We ran AFQMC on B1 silver chloride (with r2SCAN cell and atomic positions) (remark: in a supercell of 8 atoms, carried to the infinite crystal by the RPA) and found that its volume per atom is 21 Å³ per atom. Measurements on it find a volume of 21.33 Å³/atom (diffraction).
When phosphorus pentaselenide (P2Se5) [#14] is calculated with BLYP (remark: it relaxed far from the starting structure), the calculated minimum direct band gap is 1.50 eV.
When FeCr2O4 [Fd-3m] is calculated with r2SCAN+rVV10, the volume per atom is 10 Å³ per atom. Measurements on it find a volume of 10.50 Å³/atom (diffraction).
We ran r2SCAN+D4 on Ti4Ni2O [Fd-3m] and found that its unit-cell edge length a is 11.254 Å. As measured, it has a = 11.328 Å (X-ray and neutron powder diffraction).
We ran revPBE on CsDyCdSe3 [#63] and found that its volume per atom is 35 Å³ per atom. Experimentally, it has a volume of 31.00 Å³/atom (153 K, diffraction).
We ran PBE0 on KInS2 [#15] and found that its volume per atom is 29 Å³ per atom. Experiment gives it a volume of 27.91 Å³/atom (diffraction).
We ran r2SCANh on CsAg5Te3 [#136] and found that its volume per atom is 28 Å³ per atom. Experiment gives it a volume of 27.51 Å³/atom (diffraction).
We ran PBEsol on Sr4V2O4(Se2O5)(SeO3)4 [Fdd2] and found that its unit-cell edge length a is 12.078 Å, its cell parameter along the b axis is 25.328 Å and its length of lattice vector c is 12.814 Å. In the lab, it shows a = 12.158, b = 25.161 Å (single crystal, 296 K, single-crystal X-ray diffraction, on the paper's own axes).
When B2 ScPt [#221] is calculated with vdW-DF-cx, the formation energy from the elements is -1.2 eV/atom. In experiments on it, the formation enthalpy is -209.6 kJ/mol, or -1.086 eV/atom.
When gallium antimonide (GaSb) is calculated with SCAN (remark: without LO-TO splitting), the highest Γ-point phonon frequency is 223 1/cm. Experimentally, it has a highest zone-centre phonon of 226 cm⁻¹ (by Raman scattering, on a bulk sample).
When monoclinic lead chromate is calculated with HSE06, the bulk modulus B is 32 GPa. Experiment gives it a bulk modulus of 57 GPa (powder, 295 K, X-ray diffraction in a diamond cell).
When skutterudite LaRu4Sb12 is calculated with HSE06, the shear modulus (isotropic average) is 58.8 GPa, the orientation-averaged Young's modulus is 150 GPa, the isotropic Poisson ratio ν is 0.275, the elastic constant C11 is 222 GPa, the elastic constant C12 is 55.8 GPa and the elastic constant C13 is 55.8 GPa. As measured, it has a C11 of 167.6 GPa (single crystal, 77 K, ultrasound).
We ran HSE06 on pentavanadium trisilicide (V5Si3) [#140] and found that its formation energy from the elements is -0.7 eV/atom. As measured, it has a formation enthalpy of -395 kJ/mol.
When hexagonal chromium monohydride [#194] is calculated with optB88-vdW, the bulk modulus B is 248 GPa. Experiment gives it a bulk modulus of 248 GPa (298 K, DAC XRD compression).
When ferrous sulfate (FeSO4) [#62] is calculated with BEEF-vdW, the volume per atom is 13 Å³ per atom. Measurements on it find a volume of 11.81 Å³/atom (293 K, diffraction).
When fluorite CdF2 [Fm-3m] is calculated with PBE0, the high-frequency dielectric constant is 2.50. In the lab, CdF2 (Fm-3m) shows an electronic permittivity of 2.4 (fluorite, 80 K).
We ran r2SCAN on Fe2CoGa [#216] and found that its formation energy from the elements is -0.1 eV/atom.
We ran G0W0@PBE on Rb4Ge(P2S6)2 [#15] (based on the r²SCAN-rVV10 crystal structure) and found that its calculated Eg is 3.8 eV. Measurements on Rb4Ge(P2S6)2 (monoclinic) find a band gap of 3.0 eV.
When Cs5P5Se12 [#81] is calculated with PBEsol, the unit-cell edge length a is 13.874 Å and the length of lattice vector c is 7.468 Å. As measured, it has a = 13.968, c = 7.546 Å (292 K, diffraction).
When indium vanadate (InVO4) [#63] is calculated with r2SCAN0, the calculated Eg is 6.0 eV.
We ran vdW-DF2 on beryllium iodide (BeI2) [#142] and found that its unit-cell edge length a is 12.615 Å and its length of lattice vector c is 21.804 Å. When it is measured, a = 12.19, c = 21.325 Å (diffraction).
When Bi12TiO20 [#197] is calculated with AM05, the bulk modulus B is 53 GPa.
We ran r2SCAN on FeSi-type rhenium monosilicide and found that its unit-cell edge length a is 4.768 Å. Experimentally, it has a = 4.775 Å (powder).
When monoclinic tungsten dioxide [#14] is calculated with rVV10, the magnetization M is 0.0 Bohr magnetons per atom.
We ran LDA on double perovskite Cs2NaFeCl6 [Fm-3m] and found that its formation energy from the elements is -1.7 eV/atom.
When hexagonal PtPb is calculated with r2SCAN+rVV10, the formation energy from the elements is -0.3 eV/atom. Experimentally, it has a formation enthalpy of -69 kJ/mol, or -0.36 eV per atom (give or take 0.034, by direct synthesis calorimetry).
When fluorite-type SrCl2 [Fm-3m] is calculated with HSE06, the formation energy from the elements is -2.7 eV/atom. Experimentally, it has a formation enthalpy of -828.4 kJ/mol (298 K).
When B-type samarium oxide (with r2SCAN cell and atomic positions) is calculated with LC-ωPBE (remark: 4f levels left out), the calculated Eg is 10.7 eV. When Sm2O3 (B-form, C2/m) is measured, the optical gap is 5.04 eV (film, 298 K, UV absorption edge).
When Sn4As3 [#166] is calculated with vdW-DF2 (remark: the same as without the splitting, since it is a metal in vdW-DF2), the highest vibrational frequency at Γ including longitudinal-transverse optical splitting is 154 1/cm.
When MnP-type palladium monogermanide is calculated with HSE06, the formation energy from the elements is -0.5 eV/atom.
When AgInTe2 [I-42d] is calculated with PBE, the volume per atom is 35 Å³ per atom. In experiments on it, the volume is 33.02 Å³/atom (diffraction).
When CoGa2O4 [Imma] is calculated with B3LYP, the unit-cell edge length a is 5.845 Å, the cell parameter along the b axis is 5.979 Å and the length of lattice vector c is 8.423 Å.